DFT results

At the PBE+D3 level, In2PSb [P-4m2] shows a formation enthalpy of -0.15 eV atom⁻¹.
According to rVV10, GeBi2Te4 [R3m] has a formation enthalpy of -0.18 eV atom⁻¹. In experiments on GeBi2Te4 (R-3m), the formation enthalpy is -0.2218 eV/atom (powder, 298 K, EMF of concentration cells).
At the SevenNet-0 (machine-learned potential) level, Ti2NbHfO8 [Cmm2] shows a formation enthalpy of -3.03 eV atom⁻¹.
According to PW91, copper aluminum dioxide [P3m1] (remark: doubtful: it includes the strain energy of another functional's geometry) has a formation enthalpy of -1.76 eV atom⁻¹.
At the DFT (r2SCAN) level, In4N3P [P3m1] shows a formation enthalpy of -0.03 eV atom⁻¹.
At the DFT-PBE level, ThMn12-type Fe11TiLu [Imm2] shows a formation enthalpy of -0.09 eV atom⁻¹.
According to DFT (r2SCAN), Ta3NbC4 [P2/c] (remark: doubtful: it includes the strain energy of another functional's geometry) has a formation enthalpy of -0.72 eV atom⁻¹.
According to MACE-MPA-0 (machine-learned potential), AgLiCS3 [Cc] has a formation enthalpy of -0.22 eV atom⁻¹.
At the PET-OMAD-S (machine-learned potential) level, tetragonal RuTa (started as Cmmm) shows a formation enthalpy of -0.31 eV atom⁻¹.
According to DFT-PBEsol, CdMgSeTe [P4/mmm] has a formation enthalpy of -0.66 eV atom⁻¹.
At the DFT-PBE level, Li2FeTe2 [P-4m2] (remark: not the ground state) shows a formation enthalpy of -0.48 eV atom⁻¹.
According to PET-OMAD-S (machine-learned potential), VTa5N6 [Cm] has a formation enthalpy of -1.28 eV atom⁻¹.
According to PW91, Hg2Cd2SeTe3 [Pmm2] (remark: doubtful: it includes the strain energy of another functional's geometry) has a formation enthalpy of -0.35 eV atom⁻¹.
According to SCAN, WZrGe [P3m1] has a formation enthalpy of 0.10 eV atom⁻¹.
According to PET-OMat-S (machine-learned potential), Y5AsSe3Te3 [P3m1] (remark: doubtful: it includes the strain energy of another functional's geometry) has a formation enthalpy of -1.05 eV atom⁻¹.
At the r2SCAN+rVV10 level, MoWSe4 [Cc] (remark: doubtful: it includes the strain energy of another functional's geometry) shows a formation enthalpy of -0.67 eV atom⁻¹.
According to rev-vdW-DF2, Cd2Zn2SeTe3 [R3m] has a formation enthalpy of -0.45 eV atom⁻¹.
At the DFT-PBEsol level, GaAuScEr [F-43m] shows a formation enthalpy of -0.72 eV atom⁻¹.
At the DFT (r2SCAN) level, IrPtGeSi [Pm] (remark: doubtful: it includes the strain energy of another functional's geometry) shows a formation enthalpy of -0.61 eV atom⁻¹.
According to DFT-PBEsol, PtTi3Si4 [Pm] has a formation enthalpy of -0.66 eV atom⁻¹.
According to DFT-PBEsol, Ni2Pt3RhFe2 [Cmmm] has a formation enthalpy of -0.15 eV atom⁻¹.
According to SevenNet-0 (machine-learned potential), Ca3GeP [Pm-3m] has a formation enthalpy of -0.67 eV atom⁻¹.
According to DFT (r2SCAN), Ta6C5 [C2/m] has a formation enthalpy of -0.75 eV atom⁻¹.
At the DFT-PBE level, SnSiO4 [P2] (remark: doubtful: it includes the strain energy of another functional's geometry) shows a formation enthalpy of -1.99 eV atom⁻¹.
According to DFT (LDA), AlGa2ScN4 [Pm] (remark: doubtful: it includes the strain energy of another functional's geometry) has a formation enthalpy of -1.30 eV atom⁻¹.
At the revTPSS level, Pb2SSe [P4/mmm] shows a formation enthalpy of -0.54 eV atom⁻¹.
At the DFT-PBE level, Cu6STeCl2 [C2] shows a formation enthalpy of -0.14 eV atom⁻¹.
At the WC level, Ga2AlN2As [P3m1] (remark: doubtful: it includes the strain energy of another functional's geometry) shows a formation enthalpy of -0.53 eV atom⁻¹.
According to PBE+U, CaV3Rh4O12 [Im-3] has a formation enthalpy of -1.81 eV atom⁻¹.
At the DFT-PBE level, hafnium(III) nitride [P-6m2] (remark: doubtful) shows a formation enthalpy of -1.29 eV atom⁻¹. In the lab, HfN (B1, Fm-3m) shows a formation enthalpy of -88.2 kcal/mol (298 K).
According to PET-OMAD-S (machine-learned potential), SnPbSSe [Pmm2] (remark: doubtful) has a formation enthalpy of -0.49 eV atom⁻¹.
At the DFT (LDA) level, In2PN [P-4m2] shows a formation enthalpy of -0.06 eV atom⁻¹.